{"formula": "Ga3BN3P", "sg": "P3m1", "case": "neutral Ga vacancy (site 3 of 3), 32-atom cell", "xc": "DFT-LDA", "remark": "doubtful: the moment doesn't fit the electron count, so bands are partly filled on this k-mesh", "theoretical largest spacing between adjacent energy levels near the Fermi level [eV]": 0.819, "theoretical gap between the highest occupied and lowest unoccupied levels [eV]": 0.000}
{"formula": "Br4CdNa2", "sg": "Cmmm, orthorhombic", "case": "neutral Cd(i), calculated in a cell of 28 atoms", "xc": "HSE06 hybrid DFT", "theoretical largest spacing between adjacent energy levels near the Fermi level [eV]": 2.633, "theoretical gap between the highest occupied and lowest unoccupied levels [eV]": 1.425}
{"formula": "I4MoOTl", "sg": "P1, triclinic", "xc": "HSE06 hybrid DFT", "remark": "not the ground state", "theoretical largest spacing between adjacent energy levels near the Fermi level [eV]": 0.875, "theoretical gap between the highest occupied and lowest unoccupied levels [eV]": 0.875, "maximum site-projected spin moment [Bohr magnetons]": 0.496}
{"formula": "AuCdCsSe2", "sg": "C2/m, monoclinic", "case": "neutral Cd(Au), calculated in a cell of 30 atoms", "xc": "DFT (PBEsol)", "theoretical largest spacing between adjacent energy levels near the Fermi level [eV]": 1.412, "theoretical gap between the highest occupied and lowest unoccupied levels [eV]": 0.000}
{"formula": "CdMg3O6Zn2", "sg": "Pmm2, orthorhombic", "case": "Cu(Zn) (site 1 of 2), 1 out of 8", "xc": "CAM-B3LYP", "theoretical largest spacing between adjacent energy levels near the Fermi level [eV]": 5.530, "theoretical gap between the highest occupied and lowest unoccupied levels [eV]": 5.530, "total spin magnetic moment of the cell [Bohr magnetons]": 1, "maximum site-projected spin moment [Bohr magnetons]": 0.789}
{"formula": "Ca2PbI6", "sg": "P-31m", "xc": "HSE06+D3(BJ)", "theoretical largest spacing between adjacent energy levels near the Fermi level [eV]": 4.062, "theoretical gap between the highest occupied and lowest unoccupied levels [eV]": 4.062}
{"formula": "In2GaPAs2", "sg": "P3m1", "xc": "r2SCAN0", "theoretical largest spacing between adjacent energy levels near the Fermi level [eV]": 1.333, "theoretical gap between the highest occupied and lowest unoccupied levels [eV]": 1.333}
{"formula": "ScSe3Si", "case": "Tl(Si) in a sheet, 1 out of 8", "xc": "HISS", "theoretical largest spacing between adjacent energy levels near the Fermi level [eV]": 1.344, "theoretical gap between the highest occupied and lowest unoccupied levels [eV]": 1.344, "total spin magnetic moment of the cell [Bohr magnetons]": 1, "maximum site-projected spin moment [Bohr magnetons]": 0.180}
{"formula": "Pb2CdSnSe4", "sg": "R-3m", "xc": "SCAN0", "theoretical largest spacing between adjacent energy levels near the Fermi level [eV]": 1.307, "theoretical gap between the highest occupied and lowest unoccupied levels [eV]": 1.307}
{"formula": "GaPOS3", "sg": "P1", "case": "Cl substituting for O, 16.7% Cl", "xc": "HSE06 hybrid DFT", "theoretical largest spacing between adjacent energy levels near the Fermi level [eV]": 1.541, "theoretical gap between the highest occupied and lowest unoccupied levels [eV]": 1.541, "total spin magnetic moment of the cell [Bohr magnetons]": 1, "maximum site-projected spin moment [Bohr magnetons]": 0.261}
{"formula": "wolframite-type magnesium molybdate", "xc": "DD-r2SCANH", "theoretical largest spacing between adjacent energy levels near the Fermi level [eV]": 4.933, "theoretical gap between the highest occupied and lowest unoccupied levels [eV]": 4.933, "experiment": "MgMoO4 (C2/m): band gap 4.97 eV (single crystal, optical absorption edge)"}
{"formula": "TlSe-type In0.5Ga0.5Te", "xc": "HSE06 hybrid DFT", "theoretical largest spacing between adjacent energy levels near the Fermi level [eV]": 0.209, "theoretical gap between the highest occupied and lowest unoccupied levels [eV]": 0.209}